crystal, symmetry, case, theory, remark, calculated energy gap [eV], expt.
NaMoO2, R-3m, -, r2SCAN, -, 0.00, -
ordered NiSe0.5S0.5, "P-6m2, no. 187", shear strain of +5.4% between the [1-100] and [0001] directions, LDA, -, 0.00, -
wurtzite H4NF, -, -, HSE06, -, 7.77, -
CuAu-I-type GaAs0.5Sb0.5, -, -, r²SCAN+SOC, doubtful: the gap is so narrow that the bands may be crossed or inverted, 0.08, "GaAs0.5Sb0.5 (alloy, F-43m): band gap = 0.81 eV"
SiGe, Pmma, -, HSE06, -, 0.94, "Si0.5Ge0.5 (alloy, amorphous): optical gap = 1.43 eV (film, hydrogenated a-Si,Ge:H, about 50 at.% Ge, magnetron sputtered, Tauc plot)"
Li2AgAl, Fm-3m, on the lattice of Li2AgSn, PBE, -, 0.00, -
Hf5CuSn3, "P63/mcm, no. 193", at a pressure of 4 GPa, r2SCAN, -, 0.00, -
ordered Si0.25Ge0.75O2, "C2, no. 5", +1% [100] uniaxial strain, r2SCAN, -, 4.58, -
AgCuAu2Sn2, "Cmcm, no. 63", (001)-plane biaxial strain: +2.4%, PBEsol, -, 0.00, -
3C-SiC, F-43m, -, HSE06, -, 2.37, "band gap = 2.2 eV (3C, bulk)"
ScGe2BiSe5, "P3m1, no. 156", (0001)-plane biaxial strain: +1%, rev-vdW-DF2, -, 0.00, -
Ba2RuTaO6, "Fm-3m, no. 225", -, r2SCAN, -, 0.00, -
Mg3As2, "Pn-3m, no. 224", (001)-plane biaxial strain: +0.8%, PBE0, -, 2.06, "unstrained Mg3As2 (cubic, Ia-3): band gap = 2.6 eV"
Zr3N4, Fd-3m, -, HSE06@PBE, -, 1.80, Zr3N4 (phase not stated): band gap = 2.2 eV (approximate value)
Pb2SnTiO6, "Pmm2, no. 25", -, HSE06, -, 3.41, -
ordered Ga0.5Al0.5N, "P3m1, no. 156", -, GW (G0W0 from PBE), -, 3.86, -
BiSb3S6, -, two-dimensional structure, HSE06@PBE, -, 1.23, -
Hf2N2S, "P-3m1, no. 164", -, PBEsol, -, 0.79, -
SrCu2Sb2, "P4/nmm, no. 129", "(001) in-plane biaxial strain of +1%, no out-of-plane cell relaxation", PBEsol, -, 0.00, "unstrained SrCu2Sb2 (P4/nmm): band gap = 0 eV (a metal, no gap)"
PbSi4CGe4, "Imm2, no. 44", (001)-plane biaxial strain: +3%, PBE, -, 0.00, -
TiMoSe2Te2, P-6m2, -1.6% biaxial strain in the (0001) plane, vdW-DF, -, 0.00, -
LaBiFe2O6, R3, spins alternating (0001) planes, HSE03, -, 2.91, "LaBiFe2O6 (orthorhombic perovskite, Pnma): band gap = 2.17 eV (ceramic, UV-Vis-NIR diffuse reflectance)"
CdHgSe2, P-4m2, -, HSEsol, -, 0.56, -
Hf2ZrS3Se3, "P3m1, no. 156", -, TASK, -, 0.91, -
Tl2In2IClBr2, P4mm, "-3.6% uniaxial strain along [110], other dimensions held", HSE06@PBE, -, 1.91, -
BaFe2SnO6, "R3, no. 146", -, PBE+U, -, 1.76, -
ordered HfS1.5Se0.5, "P3m1, no. 156", (0001)-plane biaxial strain: +3%, GW (G0W0 from PBE), -, 1.74, -
MgO2, "R-3m, no. 166", -, revPBE+D3(BJ), -, 2.45, "MgO2 (Pa-3): optical gap = 4.41 eV (nanostructure, UV-Vis absorption)"
B20 NiSi, "P213, no. 198", -, RPBE, -, 0.00, "NiSi (Pnma): band gap = 0 eV (a metal, no gap)"
Zn2NCl, "P3m1, no. 156", "(0001) in-plane biaxial strain of +3%, no out-of-plane cell relaxation", r2SCAN, -, 0.37, unstrained Zn2NCl (Pna21): band gap = 3.21 eV
cubic CdTe, -, -, GW (G0W0 from PBE), -, 1.15, "band gap = 1.47 eV (zinc blende, 298 K)"
WMoSe4, Pmmn, +1% uniaxial strain along [010], HSE06+D3(BJ)-ATM, -, 1.33, "Mo0.5W0.5Se2 (monolayer, P63/mmc): optical gap = 1.63 eV (monolayer, 12 K, photoluminescence)"